First-principles data

Task: estimate the LDA result for BaI₆KRbSr (R3, #146) (remark: doubtful: it relaxed to a cell whose proportions differ from the given one's by over 8%).
Answer: calculated E_gap 3.7 eV

Q: What does r2SCAN-L give for Ag₂In₂Se₃Te (C2, #5)?
A: The calculated E_gap is 0.3 eV.

Q: What does MACE-MPA-0 (machine-learned potential) give for Rb2YScS4 (P2/m)?
A: The E_f is -1.8 eV per atom.

Task: estimate the r2SCAN result for Li2AgSbS4 (I-42m).
Answer: hole eff. mass (directional harmonic avg.) 1.916 mₑ

Q: What does r2SCAN give for AgF₄La (P4/mmm, #123)?
A: The E_onset (α = 10 μm⁻¹) is 6.433 eV, the power reflection coefficient at 589 nm is 5.701 %, the refractive index at 589 nm is 1.627, the extinction coefficient k at 589 nm is 0.000, the refractive index at 193 nm is 1.879 and the extinction coefficient k at 193 nm is 0.148.

Q: What does MS-B86bl give for CaAuAs (P63mc) (remark: doubtful)?
A: The E_f is -0.9 eV per atom.

Task: estimate the MACE-MPA-0 (machine-learned potential) result for Ni₄O₈SiSn (F-43m, #216).
Answer: volume 11 A^3/atom

Task: estimate the optB86b-vdW result for Co₃FePd₂ (P2/m, #10) (remark: doubtful: it includes the strain energy of another functional's geometry).
Answer: E_f 0.1 eV per atom

Task: estimate the PET-MAD-S 1.6 (machine-learned potential) result for C₂SiTi (P3m1, #156).
Answer: E_f -0.3 eV per atom

Q: What does GW (G0W0 from r2SCAN) give for CdSe₄Zn₃ (Amm2, #38)?
A: The calculated E_gap is 2.3 eV.
Measurements on CdSe4Zn3 (alloy, F-43m) find a band gap of 2.46 eV (film, 15 K, photoluminescence).

Task: estimate the HSE06 result for Ga₂GeTe (I-42d, #122) (P = 4 GPa).
Answer: lowest optical phonon frequency at Γ (imaginary shown as negative) 53.95 cm⁻¹

Q: What does PBEsol give for S₈Si₂TaY (I-4m2, #119) (remark: doubtful)?
A: The total (electronic + ionic) dielectric constant is 19.

Task: estimate the TASK result for Si₇Sn₅ (P3m1, #156).
Answer: calculated E_gap 0.0 eV

Q: What does r2SCAN give for As₂La₆SSe₃ (C2, #5)?
A: The DOS within ~0.4 eV of E_F is 0.479 states/eV per atom.

Q: What does HSE06@PBE give for BInN₂ (P-4m2, #115) (P = 3 GPa)?
A: The calculated direct band gap is 2.007 eV.

Q: What does LDA give for CdHg₃STe₃ (R3m, #160)?
A: The Hill shear modulus is 13.17 GPa, the Young's modulus E in the Hill approximation is 36.27 GPa, the C11 is 68.95 GPa, the C12 is 40.12 GPa, the C13 is 36.55 GPa and the C33 is 78.84 GPa.

Task: estimate the rev-vdW-DF2 result for Br₅K₂STa (I4mm, #107).
Answer: volume 31 A^3/atom

Q: What does PBEsol give for CoNi₄ (Immm, #71) (remark: without LO-TO splitting)?
A: The maximum zone-center phonon frequency (no LO-TO splitting) is 285 cm⁻¹.

Task: estimate the rev-vdW-DF2 result for Cd3HgS4 (P-43m).
Answer: calculated E_gap 0.5 eV

Task: estimate the PBEsol result for Ag₃InSr₂ (Cm, #8).
Answer: room-temperature resistivity 36 μΩ-cm

Task: estimate the r2SCAN result for C₄Cd₃N₈Zn (R-3m, #166).
Answer: average electron effective mass 0.72 mₑ

Q: What does MACE-MPA-0 (machine-learned potential) give for AuBa₂CuO₄ (P4/mmm, #123)?
A: The lowest optical phonon frequency at Γ (imaginary shown as negative) is 56.86 cm⁻¹.

Q: What does PET-OMAD-S+D3(BJ) (machine-learned potential) give for Ga₄InP₃Sb₂ (R3m, #160) (biaxial ε_∥ = +1.5%, (0001) plane) (remark: without LO-TO splitting)?
A: The maximum zone-center phonon frequency (no LO-TO splitting) is 359 cm⁻¹.

Task: estimate the HSE06 result for Al₃In₂P₅ (I-4m2, #119) (with the lattice vectors of In₂Al₃As₅).
Answer: calculated direct band gap 2.054 eV